Computed values

| Formula | Symmetry | System | measured | Functional | Remark | Result |
|---|---|---|---|---|---|---|
| fluorite cadmium difluoride | - | r2SCAN-D4 optimized structure | electronic permittivity = 2.4 (fluorite) | r2SCAN meta-GGA | - | electronic permittivity 2.65 |
| PdPb2 | No. 140 | - | a = 6.84, c = 5.82 Å (CuAl2 type (C16)) | vdW-DF-cx | - | lattice constant a 6.905 Å; lattice constant c 5.810 Å |
| EuCdGeSe4 | No. 40 | at the r2SCAN+rVV10 geometry | band gap = 2.25 eV (orthorhombic) | HISS | - | calculated least direct gap 2.13 eV |
| Gd3Ga5O12 | Ia-3d | - | volume = 11.87 Å³/atom (diffraction) | optB88-vdW | - | volume 12.1 Å³/atom |
| gamma-Ge3N4 | Fd-3m | - | Ge3N4 (phase not stated): formation enthalpy = -15.1 kcal/mol (298 K) | HSE06 hybrid DFT | - | formation energy 0.03 eV/atom |
| pyrochlore LHO | - | - | highest zone-centre phonon = 755 cm⁻¹ (pyrochlore, powder, highest Raman-active mode, F2g, Raman spectroscopy) | r2SCAN+D3 | without LO-TO splitting | highest zone-center phonon 762 cm-1 |
| delafossite LaCuO2 | - | - | - | revPBE | - | highest phonon at Γ with LO-TO splitting 648 cm⁻¹ |
| zircon-type ytterbium vanadate | - | - | volume = 12.87 Å³/atom (diffraction) | optB88-vdW | - | volume 13.2 Å³/atom |
| bixbyite indium sesquioxide | - | - | a = 10.117 Å (C-rare earth, 298 K) | revPBE+D3 | - | lattice constant a 10.235 Å |
| blue gold (AuIn2) | - | - | - | r2SCAN meta-GGA | - | isotropic shear modulus 21.6 GPa; isotropic Young's modulus 58.7 GPa; isotropic Poisson's ratio 0.355; elastic constant C11 91.4 GPa; elastic constant C12 55.5 GPa; elastic constant C13 55.5 GPa |
| chalcopyrite zinc tin diarsenide | No. 122 | - | Debye temperature = 271 K (from data near 4 K, thermal conductivity) | r2SCAN0 | - | Debye temperature 299 K |
| LuPd3 | No. 221 | - | a = 4.029 Å (diffraction) | B3LYP | - | lattice constant a 4.129 Å |
| orthoferrite TmFeO3 | - | - | - | HSE06 hybrid DFT | - | static dielectric constant 26.0 |
| wurtzite zinc monoxide | No. 186 | - | refractive index = 2.008 (wurtzite, one of two listed values), size of the birefringence = 0.016 (zincite, at 589 nm, natural crystal, 99.63% ZnO) | HSE06 hybrid DFT | of the electrons alone, at long wavelengths | refractive index 1.93; birefringence 0.0149 |
| praseodymium scandium oxide (PrScO3) | No. 62 | - | a = 5.78, b = 8.025, c = 5.608 Å (298 K, diffraction, on the paper's own axes) | revPBE | - | lattice constant a 5.883 Å; lattice constant b 8.172 Å; lattice constant c 5.675 Å |
| Ca2CuO3 | Immm | - | - | BEEF-vdW | - | isotropic shear modulus 57.3 GPa; isotropic Young's modulus 145 GPa; isotropic Poisson's ratio 0.267; elastic constant C11 166 GPa; elastic constant C12 24.3 GPa; elastic constant C13 39.7 GPa |
| niningerite (magnesium monosulfide) | - | - | zone-centre TO phonon = 237 cm⁻¹ (NaCl type) | MS2 | - | TO phonon at Γ 237 cm⁻¹ |
| skutterudite CeOs4P12 | - | - | - | HSE06+D3 | - | spin moment of Ce 0.87 μB |
| Ba2GaSe4 | P21/c | on the r2SCAN+rVV10 structure | band gap = 1.63 eV (UV/vis/NIR diffuse reflectance) | G₀W₀@r2SCAN, plus r2SCAN's shift by spin-orbit coupling | - | calculated least direct gap 2.51 eV |
| C15 ZrFe2 | - | - | volume = 14.83 Å³/atom (diffraction) | GGA-PBEsol | - | volume 13.8 Å³/atom |
| yttrium tetraboride (YB4) | No. 127 | - | formation enthalpy = -261.7 kJ/mol (UB4 type, 298 K, reaction calorimetry with Pt) | vdW-DF-cx | - | formation energy -0.64 eV/atom |
| half-Heusler MnIrSn | - | - | a = 6.182 Å (diffraction) | r2SCAN meta-GGA | - | lattice constant a 6.142 Å |
| cubic BAs | F-43m | - | volume = 13.63 Å³/atom (diffraction) | LAK | - | volume 14.1 Å³/atom |
| antifluorite dimagnesium stannide | - | - | a = 6.761 Å (cubic, powder, mechanically alloyed) | BEEF-vdW | - | lattice constant a 6.855 Å |
| rock salt muriate of potash | - | - | volume = 30.94 Å³/atom (diffraction) | revPBE | - | volume 35.2 Å³/atom |
| nickel orthovanadate (Ni3V2O8) | No. 64 | - | - | vdW-DF3-opt2 | - | formation energy -1.75 eV/atom |
| rock-salt LiCl | Fm-3m | on the r2SCAN+D4 structure | refractive index = 1.662 (at 589.3 nm, immersion method) | r2SCAN meta-GGA | of the electrons alone, at long wavelengths | refractive index 1.69; birefringence 0.000 |
| La-4310 (La4Ni3O10) | No. 64 | - | volume = 12.16 Å³/atom (diffraction) | RPBE | - | volume 12.8 Å³/atom |
| CsCl-type ScIr | - | - | formation enthalpy = -179.4 kJ/mol (powder, direct synthesis calorimetry) | optB88-vdW | - | formation energy -1.14 eV/atom |
| cubic titanium(II) hydride | - | - | formation enthalpy = -140 kJ/mol | r2SCAN+D3 | - | formation energy -0.58 eV/atom |
| LaTi2Al20 | No. 227 | - | - | revPBE+D3 | - | longitudinal speed of sound 7.59 km/s; transverse speed of sound 4.67 km/s; Debye temperature 603 K |
| α-niobium(IV) oxide | - | - | shear modulus = 97.19 GPa (tetragonal, 296 K, Hill average from single-crystal constants, ultrasonic pulse), Poisson's ratio = 0.319 (tetragonal, 296 K, Hill average from single-crystal constants, ultrasonic pulse), C11 = 433 GPa (low-temperature phase (distorted rutile), at low temperature), C12 = 93 GPa (single crystal, 293 K), C13 = 171 GPa (single crystal, 293 K) | revTPSS | - | isotropic shear modulus 82.0 GPa; isotropic Young's modulus 219 GPa; isotropic Poisson's ratio 0.337; elastic constant C11 368 GPa; elastic constant C12 106 GPa; elastic constant C13 176 GPa |